Calculated properties

the hafnium nickel silicide HfNi$_2$Si$_2$ (I4/mmm, No. 139) (lattice parameters set to TiNi$_2$Si$_2$ values) was studied in N12 (remark: without LO-TO splitting), where its top zone-centre optical mode equals 542 1/cm. BeZn2CdTe4 (P-42m) was studied in PET-OMAD-S+D3(BJ) (machine-learned potential) (remark: without LO-TO splitting), where its top zone-centre optical mode equals 453 1/cm. Within PBEsol, Cu4ZnAl (C2/m) (-0.75% biaxial strain in the (100) plane) (remark: without LO-TO splitting) is found to have a top zone-centre optical mode of 327 1/cm. Mg₂Zn₄TeSSe₄ (C2/m) was studied in r²SCAN (remark: without LO-TO splitting), where its top zone-centre optical mode equals 307 1/cm. Al$_3$InAsSb$_3$ (Cm, No. 8) (biaxial ε$_∥$ = +3%, (001) plane) was studied in PBEsol (remark: without LO-TO splitting), where its top zone-centre optical mode equals 321 1/cm. AuYOS (R$\bar{3}$m, No. 166) was studied in PBEsol (remark: without LO-TO splitting), where its top zone-centre optical mode equals 453 1/cm. Within r²SCAN, the yttrium scandium indium nitride YSc$_2$InN$_4$ (P4/mmm, No. 123) (remark: without LO-TO splitting) is found to have a top zone-centre optical mode of 533 1/cm. Within r²SCAN, Ta2Nb (I4/mmm) (remark: without LO-TO splitting) is found to have a top zone-centre optical mode of 181 1/cm. L10 PtV was studied in r²SCAN (remark: without LO-TO splitting), where its top zone-centre optical mode equals 231 1/cm. the Mn-Pd-Pb compound MnPd$_2$Pb (Fm$\bar{3}$m, No. 225) (+2.4% biaxial strain in (001), no Poisson relaxation) was studied in r²SCAN (remark: without LO-TO splitting), where its top zone-centre optical mode equals 138 1/cm. Within r²SCAN, LiSc2NbO6 (R3) (+4.5% biaxial strain in the (0001) plane) (remark: without LO-TO splitting) is found to have a top zone-centre optical mode of 696 1/cm. Within MACE-MPA-0 (machine-learned potential), the Hf-Al-Pb compound Hf$_4$AlPb (I422, No. 97) (remark: without LO-TO splitting) is found to have a top zone-centre optical mode of 267 1/cm. the silver zinc indium selenide AgZn$_2$InSe$_4$ (I$\bar{4}$2m, No. 121) (biaxial ε$_∥$ = -4.5%, (001) plane) was studied in r²SCAN (remark: without LO-TO splitting), where its top zone-centre optical mode equals 230 1/cm. the barium iridium germanide BaIrGe$_2$ (R$\bar{3}$m, No. 166) was studied in HSE06 (remark: without LO-TO splitting), where its top zone-centre optical mode equals 194 1/cm. the cadmium mercury zinc selenide Cd$_2$HgZn$_2$Se$_5$ (R3m, No. 160) was studied in r²SCAN (remark: without LO-TO splitting), where its top zone-centre optical mode equals 229 1/cm. K₂ZnGeCl₆ (R3) (+3% biaxial (101̄0) strain at constant perpendicular cell length) was studied in PBEsol (remark: without LO-TO splitting), where its top zone-centre optical mode equals 344 1/cm. BaNiO₂ (barium nickel oxide) (Cmcm) was studied in LDA (remark: without LO-TO splitting), where its top zone-centre optical mode equals 607 1/cm. the Mo-Ni compound MoNi$_5$ (Cmmm, No. 65) (under 8 GPa) was studied in HSE06 (remark: without LO-TO splitting), where its top zone-centre optical mode equals 294 1/cm. Within r2SCAN+D3(BJ), Cu$_2$TeI$_6$ (R$\bar{3}$, No. 148) (remark: without LO-TO splitting) is found to have a top zone-centre optical mode of 185 1/cm. Within PET-OMat-S (machine-learned potential), Ca6HfSe2S6 (Fm-3m) (remark: without LO-TO splitting) is found to have a top zone-centre optical mode of 298 1/cm. BaSi2 (P4332) (+1% uniaxial strain along [001]) was studied in r²SCAN (remark: without LO-TO splitting), where its top zone-centre optical mode equals 349 1/cm. Experiment gives BaSi2 (orthorhombic, Pnma) a highest zone-centre phonon of 486 cm⁻¹ (film, Raman microscopy). Within HSE06, zinc-blende BeSe (F$\bar{4}$3m, No. 216) (remark: without LO-TO splitting) is found to have a top zone-centre optical mode of 512 1/cm. Experimentally, BeSe (F-43m) has a highest zone-centre phonon of 501 cm⁻¹ (film, Raman scattering). Within r²SCAN, AuCs$_5$O$_2$S (P4/mmm, No. 123) (remark: without LO-TO splitting) is found to have a top zone-centre optical mode of 583 1/cm. SnGe$_2$SeTe$_2$ (P3m1, No. 156) was studied in LDA (remark: without LO-TO splitting), where its top zone-centre optical mode equals 182 1/cm.